DFT results

Task: estimate the DD-r2SCANH result for HgZn5S4Te2 [#146].
Answer: theoretical Eg 1.78 eV

Measurements on unstrained RbAuSe (Cmcm) find a volume of 31.76 Å³/atom (diffraction).
Q: What does GGA-PBEsol give for RbAuSe (rubidium gold selenide) [#63] (-1% biaxial strain in the (001) plane)?
A: The atomic volume is 31.6 Å³ per atom.

Q: What does GGA-PBEsol give for IrAlO4 (iridium aluminum oxide) [#113]?
A: The atomic volume is 9.8 Å³ per atom.

Task: estimate the GGA-PBEsol result for 6H-Ba4Ta2O9 [#176] (-2.4% uniaxial strain along [1-100]) (remark: without LO-TO splitting).
Answer: highest-frequency Γ mode without LO–TO splitting 795 cm-1

Q: What does PET-OMat-S (machine-learned potential) give for Cd4Hg4Se7Te [#25]?
A: The lowest zone-centre optic mode frequency (negative when imaginary) is 19.72 cm-1.

Task: estimate the mBEEF result for Hf4MgGaN2 (hafnium magnesium gallium nitride) [#187].
Answer: atomic volume 15.9 Å³ per atom

Q: What does GGA-PBEsol give for MoSbF6 [#147] (remark: not the ground state)?
A: The atomic volume is 16.3 Å³ per atom.

Task: estimate the HSE result for LiCuSO4 [I-4].
Answer: theoretical minimum vertical band gap 4.120 eV

Q: What does HSE03 give for Ca4Cu8GaGeAs6 [#121]?
A: The theoretical Eg is 0.00 eV.

Measurements on unstrained PuB2 (P6/mmm) find a volume of 11.57 Å³/atom (diffraction).
Task: estimate the GGA-PBEsol result for AlB2-type PuB2 (+2% uniaxial strain along [0001]) (remark: not the ground state).
Answer: atomic volume 11.1 Å³ per atom

Task: estimate the r²SCAN result for Mn3WO8 (manganese tungsten oxide) [#3] (remark: not the ground state).
Answer: spin polarization P close to the Fermi level 99.98 % and maximum spin magnetic moment on a single atom 3.636 Bohr magnetons

In experiments on unstrained TiO2 (P21/c), the volume is 8.68 Å³/atom (diffraction).
Task: estimate the r²SCAN result for baddeleyite-type TiO2 [#14] (+1% uniaxial strain along [010]).
Answer: atomic volume 9.7 Å³ per atom

Task: estimate the GGA-PBEsol result for Ta2FeSi2 (tantalum iron silicide) [#127].
Answer: c44 136.7 GPa, Poisson's ratio (Hill) 0.263, longitudinal acoustic velocity (polycrystalline average) 5.981 km s⁻¹, transverse elastic wave velocity in the polycrystal 3.392 km s⁻¹ and Debye temperature from elastic wave velocities 465.4 K

Q: What does HSE give for intermetallic Fe3Al4 [#139]?
A: The enthalpy of formation is -0.12 eV atom⁻¹.

Task: estimate the LDA result for intermetallic Sr2CdBi2 [#36] (on the lattice of Sr2MgBi2) (remark: doubtful: the gap is so narrow that the bands may be crossed or inverted).
Answer: theoretical minimum vertical band gap 0.032 eV

Task: estimate the GGA-PBEsol result for CsRbPdH4 (cesium rubidium palladium hydride) [#119].
Answer: effective mass of electrons 0.73 m₀

Q: What does r2SCAN+rVV10 give for In2Mg2O5 (indium magnesium oxide) [#164]?
A: The direction-averaged hole mass mh (harmonic mean) is 1.224 m₀.

Task: estimate the r²SCAN result for intermetallic Ti8Co7Ir [#139] (at 12 GPa).
Answer: atomic volume 12.8 Å³ per atom

Q: What does HSE give for K2TaAlO6 (potassium tantalum aluminum oxide) [#123] (P4/mmm order with 33% unlike pairs) (remark: doubtful: it includes the strain energy of another functional's geometry)?
A: The energy relative to the Fm-3m ordering is 24.33 meV per atom.

Q: What does r2SCAN+D3(BJ) give for LaFBr2 [P63/mmc]?
A: The enthalpy of formation is -3.22 eV atom⁻¹.

Task: estimate the GGA-PBEsol result for Pb3Ge5Se2Te6 [#8] (remark: doubtful: the gap is so narrow that the bands may be inverted).
Answer: direction-averaged hole mass mh (harmonic mean) 0.112 m₀

Q: What does LDA give for intermetallic CoFe5 [#38] (+2.4% uniaxial strain along [100])?
A: The net magnetization is 0.02 μB/atom.

Task: estimate the PET-OMat-S+D3(BJ) (machine-learned potential) result for W2TiS5Te [#8] (+1% biaxial strain in the (001) plane).
Answer: atomic volume 19.2 Å³ per atom

Task: estimate the TM result for MgCdZn2O4 (magnesium cadmium zinc oxide) [#121].
Answer: theoretical Eg 0.79 eV

Task: estimate the rev-vdW-DF2 result for PtTaF6 (platinum tantalum fluoride) [#12] (-3.6% biaxial strain in the (100) plane, other dimensions held).
Answer: DOS near EF (about ±0.2 eV) 0.481 states/eV per atom, strain energy 15.54 meV per atom and average in-plane stress (σxx + σyy)/2 (tensile > 0) -4.123 GPa

Task: estimate the r²SCAN result for HfZrSi2O8 [#111].
Answer: atomic volume 10.2 Å³ per atom

Task: estimate the PET-OMat-S (machine-learned potential) result for VWGe [P4/nmm].
Answer: enthalpy of formation 0.03 eV atom⁻¹

Task: estimate the HISS result for Sn4CGe3 [#156] (+1.8% shear strain between [0001] and [1-100]).
Answer: strain energy 0.920 meV per atom and shear component of the stress tensor 0.660 GPa

In experiments on MoGe2 (Pnma), the volume is 15.65 Å³/atom (diffraction).
Q: What does r2SCAN+D3(BJ)-ATM give for MoGe2 [P6222]?
A: The atomic volume is 14.9 Å³ per atom.

Q: What does PBEsol+D3 give for BeZnSn2As4 (beryllium zinc tin arsenide) [#82]?
A: The direction-averaged hole mass mh (harmonic mean) is 0.073 m₀.

Q: What does PET-OMat-S (machine-learned potential) give for intermetallic V2Al [#69]?
A: The atomic volume is 14.1 Å³ per atom.

Task: estimate the HSE result for KBiTi2O6 [R3].
Answer: enthalpy of formation -2.53 eV atom⁻¹